DFT results

Calculations on TaW [Pm-3m, no. 221] with PET-OMAD-S (machine-learned potential) yield a bulk modulus of 232 GPa. Calculations on GaAlP2 [P-4m2, no. 115] with PET-OMat-S (machine-learned potential) yield a bulk modulus of 78 GPa. With PET-MAD-S 1.6 (machine-learned potential), we obtain for C15 ZrV2 [Fd-3m, no. 227] a bulk modulus of 107 GPa. Experimentally, it has a bulk modulus of 135.1 GPa (resonant ultrasound spectroscopy). Calculations on RbLiO [P4/nmm, no. 129] with LDA yield a bulk modulus of 28 GPa.